{"formula": "alpha-arsenic(III) selenide", "xc": "r²SCAN+rVV10", "formation energy [eV per atom]": -0.14, "measured": "formation enthalpy -85.9 kJ/mol (at 298 K, by fluorine combustion calorimetry)"}
{"formula": "SrTi8Sn15O32", "sg": "Cm", "xc": "r²SCANh", "formation energy [eV per atom]": -2.27}
{"formula": "Cs12Hg12InSb11Se36", "sg": "Cm, monoclinic", "xc": "HSEsol", "formation energy [eV per atom]": -0.62}
{"formula": "Ni5Zn2Sb", "sg": "Cmmm, orthorhombic", "xc": "r2SCAN", "formation energy [eV per atom]": -0.12}
{"formula": "V20Si4C7P", "sg": "Cmm2, orthorhombic", "xc": "r2SCAN", "formation energy [eV per atom]": -0.61}
{"formula": "Pd6Au5As", "sg": "Immm, orthorhombic", "xc": "r2SCAN", "formation energy [eV per atom]": -0.19}
{"formula": "Sc3SeS2", "sg": "Immm, orthorhombic", "xc": "r2SCAN", "formation energy [eV per atom]": -2.00}
{"formula": "SrSc2Pt3", "sg": "P4/mmm", "xc": "r2SCAN", "formation energy [eV per atom]": -1.15}
{"formula": "Mg2Al2Ti5O15", "sg": "C2/m, monoclinic", "xc": "r2SCAN", "formation energy [eV per atom]": -3.21}
{"formula": "Pt2Ag3", "sg": "R-3m, rhombohedral", "xc": "r2SCAN", "formation energy [eV per atom]": -0.07}
{"formula": "K2CuTaSe4", "sg": "Fddd", "xc": "r2SCAN", "formation energy [eV per atom]": -1.11}
{"formula": "Cs2GeSe3", "sg": "C2/m, monoclinic", "xc": "r²SCAN+rVV10", "formation energy [eV per atom]": -1.07}